Calculated properties

formula; symmetry; system; functional; remark; result; experiment
C3 Hf2 Ti1; P3̄m1, No. 164; neutral V(C) (next to 6 Hf), calculated in a cell of 24 atoms; PBE; -; density of electronic states g(E) within roughly 0.4 eV on either side of the Fermi level 0.215 states/eV per atom; -
half-Heusler TaCoSb; -; -; r²SCAN; doubtful; density of electronic states g(E) within roughly 0.4 eV on either side of the Fermi level 0.962 states/eV per atom; -
Al2 Ir1 Rh1 Ru2 Ti2; I4mm, No. 107; -; LDA; -; density of electronic states g(E) within roughly 0.4 eV on either side of the Fermi level 0.311 states/eV per atom; -
zirconium ditelluride (ZrTe₂); P3̄m1, No. 164; I(Te), 1-in-18 doping, with -0.75% equibiaxial strain parallel to (0001); PBE+D3(BJ); -; density of electronic states g(E) within roughly 0.4 eV on either side of the Fermi level 0.375 states/eV per atom; -
As3 Sn4; R3̄m, No. 166; neutral V(As) (site 1 of 2), calculated in a cell of 28 atoms; r²SCAN; -; density of electronic states g(E) within roughly 0.4 eV on either side of the Fermi level 0.305 states/eV per atom; -
Fe1 Pb1 Pd1 Sn3; C2, No. 5; -; PBEsol; -; "density of electronic states g(E) within roughly 0.4 eV on either side of the Fermi level 0.642 states/eV per atom; near-E_F spin polarization -30.09 %; max. atomic spin moment m_s 1.882 Bohr magnetons; alloy formation enthalpy from the I422 parent compounds FePdPb₄ and FePdSn₄ 18.43 meV per atom"; -
CsCl-type ruthenium aluminide; -; -; PBE; -; density of electronic states g(E) within roughly 0.4 eV on either side of the Fermi level 0.735 states/eV per atom; -
Al1 As2 In1; P3̄m1, No. 164; Cd(Al), 1/9 substitution; r²SCAN; -; density of electronic states g(E) within roughly 0.4 eV on either side of the Fermi level 0.361 states/eV per atom; -
Fe3 Mo3 N1; Fd3̄m, No. 227; neutral V(Fe) (12-fold site), calculated in a cell of 28 atoms; r²SCAN+rVV10; not the ground state; "density of electronic states g(E) within roughly 0.4 eV on either side of the Fermi level 0.731 states/eV per atom; near-E_F spin polarization -1.94 %; net spin magnetization integrated over the cell 27.7 Bohr magnetons; max. atomic spin moment m_s 2.734 Bohr magnetons"; -
Al; Fm-3m; -; PBE; -; "density of electronic states g(E) within roughly 0.4 eV on either side of the Fermi level 0.406 states/eV per atom; free-carrier plasma energy averaged over all directions 12.45 eV; direction-averaged ρλ 5.019 10⁻¹⁶ Ω m²"; plasma energy 14.9 eV, product of resistivity and mean free path 7.6 10⁻¹⁶ Ω m² (single crystal, by Fuchs' model, residual resistivity against thickness)
C1 Si3; R3m, No. 160; -; PBE; doubtful; density of electronic states g(E) within roughly 0.4 eV on either side of the Fermi level 0.200 states/eV per atom; -
Pt1 Ti3; Pm3̄n, No. 223; -; PBEsol; -; density of electronic states g(E) within roughly 0.4 eV on either side of the Fermi level 1.126 states/eV per atom; -
C1 Ge1 Si2; R3m, No. 160; -; LDA; -; density of electronic states g(E) within roughly 0.4 eV on either side of the Fermi level 0.200 states/eV per atom; -
NbWMo2S8; P3m1; neutral S vacancy (site 5 of 8), 36-atom cell; GFN1-xTB (tight binding); -; density of electronic states g(E) within roughly 0.4 eV on either side of the Fermi level 0.300 states/eV per atom; -
H1 Mn2 N1; R3̄m, No. 166; neutral V(H), calculated in a cell of 28 atoms; PBE; -; "density of electronic states g(E) within roughly 0.4 eV on either side of the Fermi level 0.574 states/eV per atom; near-E_F spin polarization -7.75 %; net spin magnetization integrated over the cell 26 Bohr magnetons; max. atomic spin moment m_s 1.744 Bohr magnetons"; -
TiMo3C2N2; P-3m1; O substituting for C, 25% O; r²SCAN; -; density of electronic states g(E) within roughly 0.4 eV on either side of the Fermi level 0.395 states/eV per atom; -
Ge1 Pd4 Si3; Pm, No. 6; -; PBEsol; -; "density of electronic states g(E) within roughly 0.4 eV on either side of the Fermi level 0.263 states/eV per atom; alloy formation enthalpy from the Pnma parent compounds PdGe and PdSi 4.196 meV per atom"; -
Ge1 Si1 Sn1; P3m1, No. 156; neutral V(Sn) (next to 4 Ge), calculated in a cell of 24 atoms; r²SCAN; -; density of electronic states g(E) within roughly 0.4 eV on either side of the Fermi level 0.278 states/eV per atom; -
CoFe; P21/m; neutral Fe vacancy, 32-atom cell; PBEsol; -; "density of electronic states g(E) within roughly 0.4 eV on either side of the Fermi level 0.952 states/eV per atom; near-E_F spin polarization -54.32 %; net spin magnetization integrated over the cell 66.16 Bohr magnetons; max. atomic spin moment m_s 2.641 Bohr magnetons"; -
Hf1 Se4 Ti1; P3̄m1, No. 164; -; LAK; doubtful: the average over energy may be far from the value at the Fermi level itself, and can even change the other way; density of electronic states g(E) within roughly 0.4 eV on either side of the Fermi level 0.136 states/eV per atom; -
C1 Nb1 Ta1; P2/m, No. 10; neutral Cᵢ, calculated in a cell of 24 atoms; PBE; doubtful: the average over energy may be far from the value at the Fermi level itself, and can even change the other way; density of electronic states g(E) within roughly 0.4 eV on either side of the Fermi level 0.368 states/eV per atom; -
O6 Sr2 Ta1 Ti1; P4/mmm, No. 123; Bi(Sr), Bi doping level: 25%; SCAN; -; density of electronic states g(E) within roughly 0.4 eV on either side of the Fermi level 0.358 states/eV per atom; -
1T-titanium(IV) sulfide; P3̄m1, No. 164; ε_biaxial = +1.5%, strain plane (0001); GFN1-xTB (tight binding); -; density of electronic states g(E) within roughly 0.4 eV on either side of the Fermi level 0.530 states/eV per atom; -
Mo1 N2 W1; P3̄m1, No. 164; Hf(W), 1/9 substitution; r²SCAN; -; density of electronic states g(E) within roughly 0.4 eV on either side of the Fermi level 0.410 states/eV per atom; -
Nb1 Ru2 Ti1; Fm3̄m, No. 225; neutral V(Nb), calculated in a cell of 32 atoms; PW91; -; density of electronic states g(E) within roughly 0.4 eV on either side of the Fermi level 0.569 states/eV per atom; -
Ti3MoAl8; Imm2; neutral Al vacancy (site 7 of 8), 24-atom cell; r²SCAN; -; density of electronic states g(E) within roughly 0.4 eV on either side of the Fermi level 0.509 states/eV per atom; -
Al1 Li1 Ni4 Se8; I4̄m2, No. 119; -; r²SCAN; -; density of electronic states g(E) within roughly 0.4 eV on either side of the Fermi level 0.637 states/eV per atom; -
ScAlAs2; R-3m; Sn substituting for Al, 1 in 7; vdW-DF; -; density of electronic states g(E) within roughly 0.4 eV on either side of the Fermi level 0.255 states/eV per atom; -
Ag1 Au2; Immm, No. 71; -; PW91; -; density of electronic states g(E) within roughly 0.4 eV on either side of the Fermi level 0.261 states/eV per atom; -
MnCoPd3Pt3; P-4m2; Cu substituting for Pd (next to 4 Co, 4 Pd and 4 Pt), 16.7% Cu; r²SCAN; -; "density of electronic states g(E) within roughly 0.4 eV on either side of the Fermi level 0.678 states/eV per atom; near-E_F spin polarization -16.38 %; net spin magnetization integrated over the cell 15.85 Bohr magnetons; max. atomic spin moment m_s 4.036 Bohr magnetons"; -
Hf1 N3 Nb1 Zr1; Imm2, No. 44; Ta(Nb), Ta doping level: 11.1%; r²SCAN; -; density of electronic states g(E) within roughly 0.4 eV on either side of the Fermi level 0.312 states/eV per atom; -
Mo1 N2 Ti1; C2/m, No. 12; neutral V(N) (next to 2 Mo and 4 Ti), calculated in a cell of 32 atoms; r²SCAN; -; density of electronic states g(E) within roughly 0.4 eV on either side of the Fermi level 0.388 states/eV per atom; -